{"formula": "Ni", "xc": "PBEsol", "DOS near EF (about ±0.2 eV) [states/eV per atom]": 1.648, "average vF [10⁵ m/s]": 2.845, "spin polarization around the Fermi energy [%]": -79.27, "max. atomic spin moment ms [μB]": 0.616, "measured": "ordered moment 0.6 μB (for Ni, reduced to saturation at 0 K)"}
{"formula": "Bi3Se4", "sg": "R-3m", "case": "+1.6% uniaxial strain along [1-100]", "xc": "LDA", "DOS near EF (about ±0.2 eV) [states/eV per atom]": 0.405, "uniaxial stress (tension positive) [GPa]": -0.025}
{"formula": "CaPd2Ge2", "sg": "I4/mmm", "case": "on the lattice of CaNi2Ge2", "xc": "PBE", "DOS near EF (about ±0.2 eV) [states/eV per atom]": 0.533}
{"formula": "CsCl-type TiRu", "case": "under 1.5 GPa pressure", "xc": "r2SCAN", "DOS near EF (about ±0.2 eV) [states/eV per atom]": 0.226, "average vF [10⁵ m/s]": 7.492}